First-principles data

Crystal; Space group; System; Method; Remark; Result; experiment
TiCu3; Fm-3m, no. 225; -; r²SCAN+SOC; -; density of states within about 0.2 eV of the Fermi level 0.712 states/eV per atom; -
Zr6MoW3; Amm2; -; SG4; -; volume 19.1 Å³/atom; -
SrCaO2; I41/amd; -3% uniaxial strain along [110]; r²SCAN+D3(BJ)-ATM; -; "lowest optical phonon at the zone centre (negative if imaginary) 135.1 cm⁻¹; mean electronic relative permittivity 3.542; long-wavelength refractive index (mean over directions) 1.882"; -
K2CaHfS4; P2/m, no. 10; -; GGA-PBEsol; -; lowest optical phonon at the zone centre (negative if imaginary) 67.18 cm⁻¹; -
MgCdZnS3; P6_3mc, no. 186; -; PET-OMAD-S (machine-learned potential); without LO-TO splitting; highest zone-center phonon frequency 394 cm-1; -
ScRhTe; F-43m; -; r²SCAN; -; volume 20.7 Å³/atom; -
Ba2ZnH6; P-3m1, no. 164; biaxial ε∥ = +2.4%, (0001) plane; r²SCAN+D4; -; "lowest optical phonon at the zone centre (negative if imaginary) 97.82 cm⁻¹; mean electronic relative permittivity 5.211; long-wavelength refractive index (mean over directions) 2.283"; -
Sr3ZrAl2O9; P-3m1; -; MS-B86bl; -; volume 12.3 Å³/atom; -
SrCaPtAl; R3m, no. 160; -; GGA-PBEsol; -; elastic Debye temperature 138.3 K; -
K4Pd2SO5; Cm, no. 8; -; GGA-PBEsol; -; "shear modulus (Hill average) 21.15 GPa; Young's modulus (Hill average) 55.18 GPa; highest zone-centre vibration of the computed cell 515.2 cm⁻¹; Poisson's ratio (Hill average) 0.304; longitudinal speed of sound in a polycrystal 4.144 km/s; transverse speed of sound in a polycrystal 2.198 km/s"; -
AgScSnO4; I-4; -; HSE; -; calculated band gap 3.08 eV; -
YCr2GeSi; I4mm, no. 107; -; GGA-PBEsol; not the ground state; "density 6.192 g/cm³; mean distance to the nearest neighbour 2.499 Å; lattice constant a 3.817 Å; lattice constant c 10.81 Å; mean distance from the Cr site to its 4 nearest neighbours 2.400 Å"; -
Mg2Sc6C; Fm-3m; -; HSE; -; calculated band gap 0.00 eV; -
ordered In0.5Al0.5Cl3; C2, no. 5; biaxial ε∥ = +1%, (001) plane; rVV10; -; "energy relative to the unstrained cell 1.067 meV/atom; mean in-plane stress, positive in tension 0.682 GPa"; -
NaCaP; P-62m, no. 189; -; LDA; -; "elastic constant C13 26.17 GPa; elastic constant C33 108.2 GPa; elastic constant C44 37.88 GPa; Poisson's ratio (Hill average) 0.210; longitudinal speed of sound in a polycrystal 6.338 km/s; transverse speed of sound in a polycrystal 3.838 km/s"; -
InGa2B2P5; R3m, no. 160; -; optB88-vdW; -; calculated band gap 0.20 eV; -
Sc3Co6CdIn2; C2/m; -; PET-OMat-S (machine-learned potential); -; "shear modulus (Hill average) 54.79 GPa; Young's modulus (Hill average) 143.4 GPa; highest zone-centre vibration of the computed cell 252.2 cm⁻¹; energy of mixing from ScCo2In and ScCo2Cd in the P4/mmm structure 0.098 meV/atom; Poisson's ratio (Hill average) 0.308; longitudinal speed of sound in a polycrystal 5.072 km/s"; -
Pb2MgSnTe4; P4mm, no. 99; -; GGA-PBEsol; -; bulk modulus 46 GPa; -
C54 TiSi2; Fddd, no. 70; biaxial ε∥ = +0.8%, (100) plane; PET-OMat-S (machine-learned potential); -; volume 14.3 Å³/atom; unstrained TiSi2 (Fddd): volume 14.14 Å³/atom (diffraction)
ZrCo2BSi; I4mm, no. 107; -; GGA-PBEsol; -; "resistivity times mean free path, ρλ (in the basal plane) 15.11 10⁻¹⁶ Ω m²; resistivity times mean free path, ρλ (along c) 8.546 10⁻¹⁶ Ω m²; Poisson's ratio (Hill average) 0.244; longitudinal speed of sound in a polycrystal 7.572 km/s; transverse speed of sound in a polycrystal 4.406 km/s; elastic Debye temperature 643.8 K"; -
Ca2Zn3S4Se; I-4m2, no. 119; -; HSE; -; volume 24.5 Å³/atom; -
CsNa5H4F2; Cmmm, no. 65; -; LDA; -; mean electron effective mass 2.34 m_e; -
CuBr3; C2/m; -; rVV10; -; density of states within about 0.2 eV of the Fermi level 1.319 states/eV per atom; -
Gd3GaO; Pm-3m, no. 221; -; r²SCAN; not the ground state; "elastic constant C44 24.53 GPa; largest spin moment on one atom 7.113 μB; Poisson's ratio (Hill average) 0.331; longitudinal speed of sound in a polycrystal 3.720 km/s; transverse speed of sound in a polycrystal 1.868 km/s; elastic Debye temperature 224.1 K"; -
Ba3In2O6; I4/mmm, no. 139; under uniaxial strain of +2% in the [110] direction; r²SCAN; -; "lattice constant a 4.236 Å; lattice constant c 21.53 Å; density 6.342 g/cm³; mean distance to the nearest neighbour 2.255 Å; shortest distance from Ba to its first shell of neighbours 2.556 Å; longest distance from Ba to its first shell of neighbours 2.788 Å"; unstrained Ba3In2O6 (I4/mmm): a = 4.192, c = 21.689 Å (diffraction)
BaPtO3; Cmcm, no. 63; -; GGA-PBEsol; -; "lowest optical phonon at the zone centre (negative if imaginary) 81.07 cm⁻¹; mean lattice thermal conductivity at 300 K 20.09 W/(m K); mean lattice thermal conductivity at 300 K with a single isotope of each element 20.35 W/(m K)"; -
ordered Sc0.5Ga0.5N; P3m1, no. 156; uniaxial [1-100] strain of -4.5%, laterally clamped; PET-MAD-S 1.6 (machine-learned potential); -; lowest optical phonon at the zone centre (negative if imaginary) 138.0 cm⁻¹; -
W2IrNi; Pmmm, no. 47; -; PBEsol+DMFT; -; "largest lasting moment of a d shell in the paramagnet 0.106 μB; largest instantaneous moment of a d shell 1.063 μB; mass enhancement of the quasiparticles 1.141"; -
Al4N3P; Pm, no. 6; +3% biaxial strain parallel to (001), zero out-of-plane strain; LDA; -; "energy relative to the unstrained cell 23.43 meV/atom; mean in-plane stress, positive in tension 9.717 GPa"; -
ordered TlI0.5Cl0.5; Amm2, no. 38; -; rVV10; doubtful; mean electron effective mass 0.42 m_e; -
InGa3Al2As6; P3m1, no. 156; -; GGA-PBEsol; -; "lowest optical phonon at the zone centre (negative if imaginary) 33.47 cm⁻¹; mean lattice thermal conductivity at 300 K 16.77 W/(m K); lattice thermal conductivity across the c axis at 300 K 20.14 W/(m K); mean lattice thermal conductivity at 300 K with a single isotope of each element 16.92 W/(m K)"; -
zinc-blende ZnS; F-43m; -; PET-OMat-S (machine-learned potential); -; volume 20.2 Å³/atom; volume 20.51 Å³/atom (diffraction)